We ran vdW-DF-cx on NiSb<sub>4</sub>Te<sub>7</sub> in P-3m1 and found that its density of states within about 0.4 eV of the Fermi level is 0.460 states/eV per atom. When Nb5Mo3 in P4/mmm (at 20 GPa) is calculated with GGA-PBEsol, the reflectance at 589 nm is 59.68 %, the refractive index at 193 nm is 0.994 and the extinction coefficient at 193 nm is 3.110. When Pt<sub>3</sub>Ag<sub>2</sub>Cu<sub>2</sub> in C2/m is calculated with PET-OMat-S (machine-learned potential), the shear modulus (Hill average) is 42.49 GPa, the Young's modulus (Hill average) is 117.1 GPa, the Poisson's ratio (Hill average) is 0.378, the longitudinal speed of sound in a polycrystal is 3.854 km/s, the transverse speed of sound in a polycrystal is 1.710 km/s and the elastic Debye temperature is 232.2 K. When BiInF<sub>6</sub> in P3 is calculated with HSE (remark: doubtful: it relaxed to a cell whose proportions differ from the given one's by over 8%), the calculated band gap is 5.1 eV. We ran SOGGA on PdTaF<sub>6</sub> in Fm-3m and found that its bulk modulus is 39 GPa. When MgCuCl<sub>3</sub> in R-3 is calculated with GGA-PBEsol, the mean electron effective mass is 0.41 electron masses. When unstrained Tl3AsS3 (R3m) is measured, a = 9.571, c = 6.989 Å (single crystal, single-crystal diffraction). When unstrained Tl3AsS3 (ellisite, R3m) is measured, the density is 7.04 g/cm³ (X-ray density, X-ray diffraction). When Tl<sub>3</sub>AsS<sub>3</sub> in R3m (-0.8% (0001) biaxial strain) is calculated with GGA-PBEsol, the lattice constant a is 9.371 Å, the lattice constant c is 7.040 Å, the density is 7.297 g/cm³, the mean distance to the nearest neighbour is 2.580 Å, the shortest distance from As to its first shell of neighbours is 2.270 Å and the longest distance from As to its first shell of neighbours is 2.270 Å. When IrGa<sub>2</sub>O<sub>6</sub> in Pnnm (under uniaxial strain of -1% in the [100] direction) is calculated with MACE-MPA-0 (machine-learned potential), the energy relative to the unstrained cell is 0.135 meV/atom and the uniaxial stress, positive in tension is -0.385 GPa. When Na<sub>2</sub>Ta<sub>2</sub>Se<sub>3</sub>S in P3m1 is calculated with MGGAC, the mean electron effective mass is 0.51 electron masses. When Ba<sub>4</sub>Pt in Pm-3m is calculated with GGA-PBEsol (remark: without LO-TO splitting), the highest zone-center phonon frequency is 98 cm⁻¹. We ran HSE on FeSi2 in Cmce (-1% biaxial strain in the (010) plane) and found that its longest distance from Fe to its first shell of neighbours is 2.391 Å and its strain normal to the (010) plane is 0.537 %. We ran HSE06@PBE on ordered CdSe<sub>0.75</sub>Te<sub>0.25</sub> in Cm (+2.4% (100) biaxial strain) and found that its calculated band gap is 1.1 eV. When SnAu (P63/mmc) is measured, the Young's modulus is 87 GPa (nanoindentation). When δ-SnAu in P6<sub>3</sub>/mmc is calculated with PET-OMat-S (machine-learned potential), the shear modulus (Hill average) is 19.23 GPa, the Young's modulus (Hill average) is 52.64 GPa, the elastic constant C11 is 84.11 GPa, the elastic constant C12 is 56.48 GPa, the elastic constant C13 is 50.04 GPa and the elastic constant C33 is 127.1 GPa. We ran r²SCAN on CdMg3Zn4Se8 in P3m1 and found that its hole mass (harmonic mean over directions) is 0.508 m_e. We ran GW (G0W0 from r²SCAN) on SrAl<sub>2</sub>ZrO<sub>6</sub> in R32 and found that its calculated smallest direct gap is 5.434 eV. Experiment gives AgAlSe2 (chalcopyrite, I-42d) a density of 4.99 g/cm³ (298 K). We ran HSE on AgAlSe2 in P-4m2 and found that its lattice constant a is 3.946 Å, its lattice constant c is 6.352 Å, its density is 4.916 g/cm³, its mean distance to the nearest neighbour is 2.476 Å, its shortest distance from Al to its first shell of neighbours is 2.414 Å and its longest distance from Al to its first shell of neighbours is 2.414 Å. We ran PET-OMat-S (machine-learned potential) on CuIn4MnSe8 in R3m and found that its volume is 25 Å³ per atom. We ran r²SCAN on Li<sub>4</sub>UO<sub>5</sub> in I4/m (+0.75% (001) biaxial strain) and found that its calculated band gap is 2.4 eV. We ran HSE on CsRbNaYCl<sub>6</sub> in F-43m (-2.4% (001) biaxial strain) and found that its calculated band gap is 6.5 eV. When CrCo<sub>2</sub>Ge in P4/mmm is calculated with GGA-PBEsol, the lowest optical phonon at the zone centre (negative if imaginary) is 145.6 cm⁻¹. When unstrained K2GeF6 (P-3m1) is measured, the volume is 14.13 Å³/atom (diffraction). When trigonal potassium germanium fluoride (+1.2% (0001) biaxial strain) is calculated with MACE-MPA-0 (machine-learned potential), the volume is 15 Å³ per atom. When Ti8W in I4/mmm is calculated with r²SCAN (remark: without LO-TO splitting), the highest zone-center phonon frequency is 251 cm⁻¹. When Y<sub>3</sub>Fe<sub>2</sub>B<sub>2</sub>N<sub>3</sub> in I4/mmm (moments aligned ferromagnetically) is calculated with r²SCAN, the formation energy is -1.3 eV per atom. When Zr<sub>2</sub>VCu<sub>3</sub> in P4/mmm is calculated with optPBE-vdW (remark: doubtful: it includes the strain energy of another functional's geometry), the formation energy is 0.0 eV per atom.